Calculated properties

crystal, space group, theory, result, measured
triclinic Ca6Sn5Si7O30, "P-1, #2", a fit to the RPA's screening (on r2SCAN's bands), inverse range of the screening 1.42 Å⁻¹, -
trigonal Hf4GaC3, "P3m1, #156", r²SCAN, volume 14.4 Å³/atom, -
hexagonal YPdSb, "P63mc, #186", PBE, volume 23.7 Å³/atom, -
monoclinic manganese(III) oxide hydroxide (MnO(OH)), "P21, #4", r2SCAN+U, formation energy -1.67 eV/atom, "MnO(OH) (monoclinic, P21/c): formation enthalpy -577 kJ/mol (298 K)"
VReBr2Cl4, C2, r2SCAN+U+rVV10, volume 24.6 Å³/atom, -
cubic RbTlZn2F6, "Fm-3m, #225", HSEsol, volume 13.7 Å³/atom, -
LiF, Fm-3m, "r2SCAN, at 300 K with vibrations", volume at 300 K with vibrations by r2SCAN 8.28 Å³ per atom, volume 8.17 Å³/atom (diffraction)
Co2Se3S, R-3, r²SCAN, largest atomic moment 1.21 μB; magnetisation 0.24 T; size of the spin polarisation at Fermi level 100 %; lead of parallel spins over the best other order 71 meV per magnetic atom, -
Rb3TaTe4, I-43m, HSE06, theoretical band gap 2.02 eV, -
cubic LiCuS, "F-43m, #216", PBE, formation energy -0.73 eV/atom, -
tetragonal LaRhAsO, "P4/nmm, #129", r²SCAN, density 7.56 g/cm³; energy above competing phases -99 meV/atom; cohesive energy 5.93 eV/atom; states at Fermi level 0.35 per eV per atom, -
orthorhombic WOs3, "Pnma, #62", PBE, magnetic moment 0.00 μB/atom, -
CaLaTe2, Pmmn, PBE, magnetic moment 0.00 μB/atom, -
TlCuMnS2, I-4m2, r²SCAN, volume 20.6 Å³/atom, -
cubic Li5Mg24, "I-43m, #217", PBEsol, volume 22.9 Å³/atom, -
Ti2NiCu, P21/m, PBE, volume 14.0 Å³/atom, -
Eu2Hf2O5S2, I4/mmm, "the Hubbard-I limit (on PBEsol, with multiplets scaled to measurement)", charge-transfer energy from the filled bands to the 4f shell 1.9 eV; valence of the lanthanide in the Hubbard-I limit 3, -
orthorhombic Mn2CoNiGe2, "Pmc21, #26", r²SCAN, formation energy -0.26 eV/atom, -
tetragonal NbMn2Ge2, "I4/mmm, #139", r²SCAN, largest atomic moment 2.80 μB; magnetisation 0.84 T; size of the spin polarisation at Fermi level 37 %; lead of parallel spins over the best other order 8 meV per magnetic atom, -
perovskite CdVO3, Pnma, r²SCAN, formation energy -2.08 eV/atom, -
MnICl, P-3m1, r2SCAN+U, volume 30.0 Å³/atom, -
hexagonal ordered Cs0.5Li0.5IrSe2, "P63/mmc, #194", PBE, volume 22.5 Å³/atom, -
KFeO2, I-42d, r²SCAN, volume 15.6 Å³/atom, KFeO2 (Pbca): volume 15.55 Å³/atom (diffraction)
hexagonal Mn3FeSb4, "P63/mmc, #194", r²SCAN, magnetic moment 1.72 μB/atom, -